{"compound": "Sr2Ru2NiIrAs4", "space_group": "C222", "system": "biaxially strained by -2.4% in the (010) plane", "method": "r2SCAN+SOC", "volume [A^3/atom]": 19.3}
{"compound": "MgCd2ZnTe4", "space_group": "Pmm2", "method": "DFT-PBEsol", "remark": "doubtful", "mean high-frequency relative permittivity": 7.936, "direction-averaged n(0)": 2.817}
{"compound": "Sc3NbN4", "space_group": "Cmmm", "method": "DFT-PBEsol", "Debye temperature (elastic) [K]": 858.2}
{"compound": "MnCo2Ge", "space_group": "Fm-3m", "lab value": "band gap = 0 eV (L21 Heusler, metallic, no gap)", "method": "LAK", "computed energy band gap [eV]": 0.00}
{"compound": "Ti6WMoC4", "space_group": "R3m", "method": "SevenNet-l3i5 (machine-learned potential)", "volume [A^3/atom]": 12.9}
{"compound": "GaAlP2", "space_group": "Cm", "method": "DFT-r2SCAN", "volume [A^3/atom]": 20.4}
{"compound": "Cd2Hg2S3Se", "space_group": "Amm2", "method": "DFT-r2SCAN", "CBM effective mass [m_e]": 0.06}
{"compound": "MgSeO4", "space_group": "I-4", "method": "DFT-PBEsol", "CBM effective mass [m_e]": 0.69}
{"compound": "ZnBiTe", "space_group": "Pmn21", "method": "SevenNet-0 (machine-learned potential)", "remark": "doubtful: it relaxed to a cell whose proportions differ from the given one's by over 8%; without LO-TO splitting", "highest phonon wavenumber at q = 0 (without LO–TO splitting) [cm^-1]": 117}
{"compound": "CsNaNb2O6", "space_group": "Pm", "method": "DFT-PBEsol", "remark": "doubtful: it relaxed to a cell whose proportions differ from the given one's by over 8%", "minimum optical phonon frequency ω_min at the Γ point (imaginary modes negative) [cm^-1]": 79.39, "mean high-frequency relative permittivity": 4.370, "direction-averaged n(0)": 2.091}
{"compound": "In4AlAs5", "space_group": "I-4m2", "method": "DFT-HSE06", "CBM effective mass [m_e]": 0.05}
{"compound": "MgCd2S3", "space_group": "Immm", "system": "+3% [010]/[001] shear strain", "method": "DFT-HSE06", "computed energy band gap [eV]": 1.64}
{"compound": "LaScPt2Ga2", "space_group": "P-3m1", "method": "PET-MAD-S 1.6 (machine-learned potential)", "minimum optical phonon frequency ω_min at the Γ point (imaginary modes negative) [cm^-1]": 56.71}
{"compound": "Pt6SnPb5", "space_group": "R32", "method": "PET-MAD-S 1.6 (machine-learned potential)", "remark": "without LO-TO splitting", "highest phonon wavenumber at q = 0 (without LO–TO splitting) [cm^-1]": 160}
{"compound": "4H(a)-TaSe2", "system": "biaxially strained by -1% in the (0001) plane", "lab value": "unstrained TaSe2 (phase not stated): band gap = 0 eV (a metal, no gap)", "method": "HISS+SOC", "computed energy band gap [eV]": 0.00}
{"compound": "Hf2Ta3Pt", "space_group": "R-3m", "system": "on the lattice of Hf2V3Pt", "method": "DFT-PBEsol", "minimum optical phonon frequency ω_min at the Γ point (imaginary modes negative) [cm^-1]": 93.08}
{"compound": "NiAl", "space_group": "Amm2", "lab value": "NiAl (CsCl structure, Pm-3m): band gap = 0 eV (metallic, no gap)", "method": "MGGAC", "computed energy band gap [eV]": 0.00}
{"compound": "K2InBiI6", "space_group": "R-3", "method": "DFT-r2SCAN", "directionally averaged hole effective mass (harmonic mean) [m_e]": 0.217}
{"compound": "Cu3Ag", "space_group": "Cmmm", "method": "DFT-HSE06", "E_form [eV/atom]": 0.08}
{"compound": "Pb4SSeTe2", "space_group": "R3m", "method": "DFT-HSE06", "minimum optical phonon frequency ω_min at the Γ point (imaginary modes negative) [cm^-1]": 26.46}
{"compound": "CuIn2", "space_group": "Fm-3m", "method": "DFT-r2SCAN", "remark": "without LO-TO splitting", "highest phonon wavenumber at q = 0 (without LO–TO splitting) [cm^-1]": 154}
{"compound": "PbTe", "space_group": "P6_3/mmc", "system": "biaxially strained by -2.4% in the (11-20) plane", "lab value": "unstrained PbTe (rocksalt, Fm-3m): smallest direct gap = 0.32 eV (300 K, direct)", "method": "DFT-HSE06", "remark": "doubtful: the gap is so narrow that the bands may be crossed or inverted", "computed minimum direct band gap [eV]": 0.324}
{"compound": "BaSbAsO6", "space_group": "P312", "system": "4 GPa", "method": "HSE06+BSE", "binding energy E_bind of the lowest momentum-direct exciton [eV]": 0.662, "refractive index at λ = 589 nm from the Bethe–Salpeter equation": 1.920}
{"compound": "La4Al3GaO12", "space_group": "P-1", "method": "r2SCAN+rVV10", "computed energy band gap [eV]": 4.37}